Calculations on ordered Cd0.25Zn0.75Se [I-42m, no. 121] with B3PW91 yield a calculated band gap of 2.3 eV. In the lab, Cd0.25Zn0.75Se (alloy, F-43m) shows a band gap of 2.46 eV (film, 15 K, photoluminescence).
Calculations on PbZn5S4Te2 [R3] with SevenNet-l3i5 (machine-learned potential) (remark: without LO-TO splitting) yield a highest zone-center phonon frequency of 280 cm-1.